Formula & Space group & System & experiment & Theory & Remark & Result \\
\hline
CuYAs2 & P4/nmm & - & - & DFT-PBE & - & N(E) within ~0.2 eV of E_F 0.227 states/eV per atom \\
BiTeI (bismuth telluroiodide) & - & 2D sheet & - & PBE+rVV10L & without LO-TO splitting & highest optical phonon frequency at Γ 151 cm-1 \\
La4B2N5 & C2/m & +1.6% uniaxial strain along [100], other dimensions held & - & WC & - & N(E) within ~0.4 eV of E_F 0.145 states/eV per atom \\
Gd2OSe2 & Pnma & - & - & DFT-HSE06 & - & largest local magnetic moment (spin contribution) 6.859 Bohr magnetons \\
Na5FBr4 & I4/mmm & - & - & DFT-PBE & - & hole effective mass (harmonic mean over directions) 1.671 m_0 \\
Y3Sc4N7 & C2/m & - & - & r2SCAN+D3(BJ) & doubtful & electron effective mass 0.22 m_0 \\
ZrI4 & P2/c & - & - & PBE+D3(BJ) & - & mean first-shell distance ⟨R⟩ for the I site 2.874 Å \\
Cr3FeO6 & R3 & -2% biaxial strain in the (0001) plane & - & DFT-PBE & doubtful & calculated bandgap 0.24 eV \\
cubic ruthenium tetroxide & - & at 2 GPa & - & rev-vdW-DF2 & - & electron effective mass 2.06 m_0 \\
Zr2Au & I4/mmm & - & volume = 20.52 Å³/atom (diffraction) & SevenNet-0 (machine-learned potential) & - & V/N 21.4 Å³/atom \\
PbCsBr2I & Amm2 & -1.5% uniaxial strain along [100] & - & DFT-PBEsol & - & electron effective mass 0.46 m_0 \\
SnSiO4 & Cmmm & - & - & PET-OMAD-S+D3(BJ) (machine-learned potential) & - & V/N 9.8 Å³/atom \\
InAg2Mg & Fm-3m & -4.5% uniaxial strain along [111] & - & PBE+D3 & - & V/N 18.9 Å³/atom \\
ScIn2AlO6 & R3 & - & - & DFT-PBEsol & doubtful & hole effective mass (harmonic mean over directions) 2.259 m_0 \\
TiHf2SiO8 & I-4m2 & - & - & DFT-HSE06 & - & calculated smallest valence-to-conduction band gap at the same k-point 5.595 eV \\
NbCrSe4 & P-6m2 & - & - & DFT-PBE & doubtful & N(E) within ~0.2 eV of E_F 0.526 states/eV per atom \\